DFT results

* Ga<sub>3</sub>B<sub>3</sub>As<sub>4</sub>Bi<sub>2</sub> [P3m1, no. 156], +1.5% [11-20] uniaxial strain: DFT-r2SCAN energy relative to the unstrained structure 1.769 meV per atom, uniaxial tensile stress (negative in compression) 1.907 GPa
* PdIn6 [P4/mmm]: LDA+SOC DOS within ~0.2 eV of E<sub>F</sub> 0.466 states/eV per atom
* hcp aluminium: TPSS volume 16.2 A^3/atom; vs experimental value: Al (Fm-3m): volume = 16.60 Å³/atom (diffraction)
* C<sub>14</sub>H<sub>18</sub>Br<sub>2</sub>At<sub>2</sub>N<sub>2</sub> [P-1, no. 2], +1.5% [100] uniaxial strain: DFT-HSE06 theoretical direct band gap 3.542 eV
* Ga<sub>5</sub>Al<sub>3</sub>Sb<sub>6</sub>As<sub>2</sub> [Cm, no. 8]: PET-OMat-S (machine-learned potential) θ<sub>D</sub> from elastic constants 271.7 K
* elemental sulfur (S) [Cmcm, no. 63]: r2SCAN+D3(BJ) electron effective mass 0.31 m0
* ScAuIn5 [P4/mmm], -3% uniaxial strain along [001]: DFT-r2SCAN a 4.805 Å, lattice parameter c 7.042 Å, mass per unit volume 8.335 g cm⁻³, avg. NN distance r<sub>NN</sub> 2.927 Å, shortest Au–neighbor distance in the first coordination shell 2.851 Å, longest Au–neighbour distance in the first coordination sphere 2.851 Å
* Ag<sub>2</sub>ZnSiSSe<sub>3</sub> [Cm, no. 8]: GAM min. optical phonon freq. at Γ (imag. as negative) 42.17 1/cm
* RbGaAsH [P6<sub>3</sub>mc, no. 186]: DFT-r2SCAN m<sub>h</sub>* (harmonic average over directions) 0.211 m0, polycrystalline shear modulus in the Voigt-Reuss-Hill approximation 25.11 GPa, Hill-averaged Young's modulus 61.28 GPa, elastic constant C<sub>11</sub> 81.93 GPa, elastic constant C<sub>12</sub> 27.17 GPa
* Au2CdZn [P4/mmm], started as P4/mmm: MS1 DOS within ~0.2 eV of E<sub>F</sub> 0.226 states/eV per atom, average Fermi velocity 13.11 10⁵ m/s
* AgCuBi [I4/mmm, no. 139], -1.2% [100] uniaxial strain: DFT-r2SCAN lattice parameter c 13.04 Å, mass per unit volume 10.48 g cm⁻³, avg. NN distance r<sub>NN</sub> 2.732 Å, shortest Ag–neighbor distance in the first coordination shell 2.656 Å, longest Ag–neighbour distance in the first coordination sphere 3.163 Å, mean transverse strain ε<sub>trans</sub> 0.370 %
* CaGa2S4 [I4/m]: mBEEF electron effective mass 0.64 m0